Calculated properties

Within DFT-PBEsol, calcium thiosilicate (space group P2₁/m, monoclinic) is found to have a mean atomic volume of 21 A^3/atom.
Within DFT-PBEsol, CaC₂N₂S₂ (space group C2/c, monoclinic) is found to have a mean atomic volume of 17 A^3/atom. As measured, CaC2N2S2 (C2/c) has a volume of 17.37 Å³/atom (diffraction).
SrRh₂SiGe (space group P4/nmm, tetragonal) was studied in DFT-HSE06, where its mean atomic volume equals 18 A^3/atom.
Within DFT-r2SCAN, tungsten diarsenide (space group C2/m, monoclinic) (+2.4% biaxial strain in the (001) plane) is found to have a mean atomic volume of 18 A^3/atom.
Within DFT-PBEsol, niobium(II) sulfide (space group P-6m2, hexagonal) (+2% biaxial strain in the (10-10) plane) is found to have a mean atomic volume of 16 A^3/atom. Experiment gives unstrained NbS (P-6m2) a volume of 15.55 Å³/atom (diffraction).
BaAu5 (space group P6/mmm) was studied in MACE-MPA-0 (machine-learned potential), where its mean atomic volume equals 24 A^3/atom. As measured, BaAu5 (P6/mmm) has a volume of 21.23 Å³/atom (diffraction).
Within MACE-MPA-0+D3(BJ) (machine-learned potential), β-divanadium pentoxide (space group P2₁/m, monoclinic) (+3% uniaxial strain along [010]) is found to have a mean atomic volume of 12 A^3/atom. Experimentally, unstrained V2O5 (Pmmn) has a volume of 12.80 Å³/atom (292 K, diffraction).
Within rVV10, Ga5B3N7As (space group P3m1) is found to have a mean atomic volume of 11 A^3/atom.